{"formula": "CsYS2O8", "sg": "P-3m1", "case": "on the lattice of CsScS2O8", "xc": "EV93", "calculated smallest direct gap [eV]": 5.535}
{"formula": "rutile MgF2", "sg": "P42/mnm", "xc": "RS-DDH", "calculated smallest direct gap [eV]": 12.73, "lab value": "band gap = 12.4 eV (reflectance)"}
{"formula": "rhombohedral GeTe", "xc": "r²SCAN", "calculated smallest direct gap [eV]": 0.847}
{"formula": "Ga2Al4P3Sb3", "sg": "P3m1", "xc": "HSE", "calculated smallest direct gap [eV]": 0.286}
{"formula": "Sr2BiNbO6", "sg": "R-3", "case": "on the lattice of Ba2BiNbO6", "xc": "r²SCAN", "calculated smallest direct gap [eV]": 2.565}
{"formula": "SrB2PtO6", "sg": "R-3", "xc": "mTASK", "calculated smallest direct gap [eV]": 3.254}
{"formula": "PbSn2Te3", "sg": "P-3m1", "xc": "B3PW91", "calculated smallest direct gap [eV]": 0.835}
{"formula": "InGa2Al3Sb6", "sg": "P3m1", "case": "+2% biaxial strain in the (11-20) plane, other dimensions held", "xc": "r2SCAN50", "calculated smallest direct gap [eV]": 2.532}
{"formula": "Sr2ZnO3", "sg": "Pnma", "xc": "r2SCAN50", "calculated smallest direct gap [eV]": 7.564}
{"formula": "ZnGeO3", "sg": "Amm2", "case": "+2% uniaxial strain along [010]", "xc": "GLLB-SC", "calculated smallest direct gap [eV]": 3.403}
{"formula": "Ag2GeCdCl6", "sg": "R3", "xc": "MS1", "calculated smallest direct gap [eV]": 2.911}
{"formula": "NaLiSeO4", "sg": "I-4", "xc": "DD-r2SCANH", "calculated smallest direct gap [eV]": 9.325}
{"formula": "Ba3Zr2PbO9", "sg": "P-3m1", "case": "-2.25% biaxial strain in the (0001) plane, other dimensions held", "xc": "HSE", "calculated smallest direct gap [eV]": 5.237}
{"formula": "K3Zn2F7", "sg": "I4/mmm", "case": "+2.4% biaxial strain in the (100) plane, other dimensions held", "xc": "LDA+U", "calculated smallest direct gap [eV]": 5.220}
{"formula": "Sr2TaNbO7", "sg": "Cm", "case": "-4.5% biaxial strain in the (001) plane", "xc": "AM05", "calculated smallest direct gap [eV]": 4.336}
{"formula": "ZrO2", "sg": "P42/nmc", "case": "+4.5% shear strain between [100] and [001]", "xc": "DD-RSH-CAM+SOC", "calculated smallest direct gap [eV]": 6.918, "lab value": "ZrO2 (tetragonal, P42/nmc): smallest direct gap = 5.87 eV (film, nanostructure, 5 nm layers in Al2O3 nanolaminate, Al2O3 absorption subtracted, optical transmission and reflection)"}
{"formula": "SnPtS3Se", "sg": "C2/m", "xc": "HSE", "calculated smallest direct gap [eV]": 1.862}
{"formula": "Mg6CdZnO8", "sg": "P4/mmm", "xc": "TASK", "calculated smallest direct gap [eV]": 5.221}
{"formula": "Ba2SnPbO6", "sg": "C2/m", "case": "+1% uniaxial strain along [100]", "xc": "HSE", "calculated smallest direct gap [eV]": 1.335, "energy relative to the unstrained cell [meV/atom]": 0.918, "uniaxial stress, positive in tension [GPa]": 1.986}
{"formula": "Zn2In2O5", "sg": "R3m", "xc": "HSE", "calculated smallest direct gap [eV]": 2.469}
{"formula": "Mg7Se3Te4", "sg": "R3m", "xc": "HISS", "calculated smallest direct gap [eV]": 2.981}
{"formula": "YNbO4", "sg": "F-43m", "xc": "WC", "calculated smallest direct gap [eV]": 4.761, "lab value": "YNbO4 (monoclinic fergusonite, C2/c): band gap = 4.55 eV (powder, UV-vis diffuse reflectance)"}
{"formula": "ordered MgS0.5Se0.5", "sg": "R-3m", "case": "+1% biaxial strain in the (0001) plane", "xc": "GW (G0W0 from PBE)", "calculated smallest direct gap [eV]": 4.022}
{"formula": "Ce2N2Te", "sg": "P-3m1", "xc": "DD-RSH-CAM", "calculated smallest direct gap [eV]": 1.236}